{"compound": "GaNi2Ge3", "space_group": "Pn-3m, No. 224", "method": "r2SCAN", "rigidity modulus [GPa]": 43, "E-modulus [GPa]": 116}
{"compound": "Ga8CuLi7S16", "space_group": "P-4, No. 81", "method": "r²SCAN+rVV10", "bulk modulus B_0 [GPa]": 55}
{"compound": "In2RbCsF6", "space_group": "Pc, No. 7", "method": "HSE06", "calculated band-gap energy [eV]": 4.7}
{"compound": "PdNi2Ta", "space_group": "P4/nmm, No. 129", "method": "r2SCAN", "bulk modulus B_0 [GPa]": 238}
{"compound": "LaNi2SbP", "space_group": "P4/nmm", "method": "RPBE", "remark": "+3.04 eV on another face", "RPBE adsorption energy of C [eV]": 2.77}
{"compound": "Y4Si2O7N2", "space_group": "P2_1/c, No. 14", "method": "an estimate of Ce³⁺'s light (r²SCAN+U ΔSCF and a learned potential's force constants, scaled to measurement)", "estimated Ce³⁺ 5d→4f emission energy [eV]": 2.71}
{"compound": "CdHSF", "space_group": "Pmn2_1, No. 31", "method": "G0W0@r²SCAN (with r²SCAN's spin-orbit coupling added)", "minimum vertical band gap from one-shot GW with spin-orbit coupling [eV]": 3.29, "calculated minimum direct gap minus fundamental gap from G0W0 with spin-orbit coupling [eV]": 0.00}
{"compound": "AlPtCu2", "space_group": "I-4m2, No. 119", "method": "r²SCAN+rVV10", "crystal density [g cm⁻³]": 11.27, "decomposition energy (negative if stable) [meV atom⁻¹]": 46, "cohesive energy per atom [eV atom⁻¹]": 5.03, "DOS at the Fermi level [per eV per atom]": 0.31}
{"compound": "Os4GeSi3", "space_group": "R-3m, No. 166", "method": "r2SCAN", "crystal density [g cm⁻³]": 14.69, "decomposition energy (negative if stable) [meV atom⁻¹]": 97, "cohesive energy per atom [eV atom⁻¹]": 6.49, "DOS at the Fermi level [per eV per atom]": 0.15}
{"compound": "V2O5", "space_group": "C2/m, No. 12", "method": "r²SCAN+D4", "calculated minimum direct band gap [eV]": 2.69, "lab value": "V2O5 (Pmmn): smallest direct gap 2.3 eV (powder, diffuse reflectance)"}
{"compound": "Ba3La5Ga12", "space_group": "P-6m2", "method": "r²SCAN+rVV10", "volume per atom [Å³ per atom]": 28}
{"compound": "Mg14Ge17N32", "space_group": "P1, No. 1", "method": "HSE06", "calculated band-gap energy [eV]": 3.2}
{"compound": "ReIr2O6", "space_group": "P4_2/mnm, No. 136", "system": "neutral V_{O}, oxygen-rich environment", "method": "r2SCAN", "defect formation enthalpy ΔH_f [eV]": 4.0}
{"compound": "Zr4ON3", "space_group": "Pm-3m, No. 221", "method": "r2SCAN", "magnetization M [Bohr magnetons per atom]": 0.0}
{"compound": "ScGeS3", "space_group": "R-3, No. 148", "method": "r2SCAN", "rigidity modulus [GPa]": 18, "E-modulus [GPa]": 43}
{"compound": "Mo2N(10-12)", "space_group": "P6_3/mmc, No. 194", "method": "r2SCAN", "work function Φ [eV]": 4.2, "lab value": "Mo2N (phase not stated): work function 5.33 eV"}
{"compound": "Y2Sc2O4(OH)2Se", "space_group": "Cmmm", "method": "G0W0 with spin-orbit coupling", "calculated band-gap energy [eV]": 3.2}
{"compound": "Na2Y2Cd3", "space_group": "I4/mmm", "method": "r²SCAN+rVV10", "formation energy [eV atom⁻¹]": -0.2}
{"compound": "Ti6O11", "space_group": "C2/m, No. 12", "method": "r2SCAN", "volume per atom [Å³ per atom]": 12, "lab value": "volume 11.48 Å³/atom (diffraction)"}
{"compound": "Y3LaO6", "space_group": "R3, No. 146", "method": "HSE06", "calculated minimum direct band gap [eV]": 5.99}
{"compound": "ZrNi2Sb", "space_group": "P6_3/mmc, No. 194", "system": "compare: mixture", "method": "PBEsol", "V_0 (PBEsol) [Å³ per atom]": 15.50, "PBEsol formation enthalpy ΔH_f at 0 K [eV atom⁻¹]": -0.616}
{"compound": "InNaS2", "space_group": "R-3m, No. 166", "method": "HSE06+D3", "calculated minimum direct band gap [eV]": 3.13, "calculated band gap including spin-orbit coupling [eV]": 2.88, "crystal density [g cm⁻³]": 4.23, "decomposition energy (negative if stable) [meV atom⁻¹]": -87, "lab value": "band gap 2.3 eV"}
{"compound": "AlB12C6N10", "space_group": "Pmm2, No. 25", "method": "r2SCAN", "formation energy [eV atom⁻¹]": -0.9}
{"compound": "W7In8Se22", "space_group": "P-6, No. 174", "method": "HSE06", "calculated minimum direct band gap [eV]": 0.77, "calculated band gap including spin-orbit coupling [eV]": 0.28}
{"compound": "CrCa2O4(111)", "space_group": "Pbam, No. 55", "method": "r2SCAN", "surface energy γ [J/m²]": 0.6}
{"compound": "Mg3Si2(111)", "space_group": "P4/mbm, No. 127", "method": "r2SCAN", "work function Φ [eV]": 3.9}
{"compound": "Cu2CaBa2Si2", "space_group": "R-3m, No. 166", "method": "r²SCAN+rVV10", "formation energy [eV atom⁻¹]": -0.4}
{"compound": "Bi3InZr5(11-22)", "space_group": "P6_3/mcm, No. 193", "method": "r2SCAN", "surface energy γ [J/m²]": 1.1}
{"compound": "CoSe", "space_group": "R3m, No. 160", "method": "PBEsol", "crystal density [g cm⁻³]": 7.78, "decomposition energy (negative if stable) [meV atom⁻¹]": 69, "DOS at the Fermi level [per eV per atom]": 0.77, "lab value": "CoSe (phase not stated): density 7.65 g/cm³ (hexagonal)"}
{"compound": "LuSc5WN8", "space_group": "Immm", "method": "r2SCAN", "volume per atom [Å³ per atom]": 12}
{"compound": "WV12Ta6TiS38", "space_group": "P-3, No. 147", "method": "r2SCAN", "rigidity modulus [GPa]": 28, "E-modulus [GPa]": 68}
{"compound": "Co4Ni3Sn7", "space_group": "P6/mmm", "method": "r2SCAN", "volume per atom [Å³ per atom]": 17}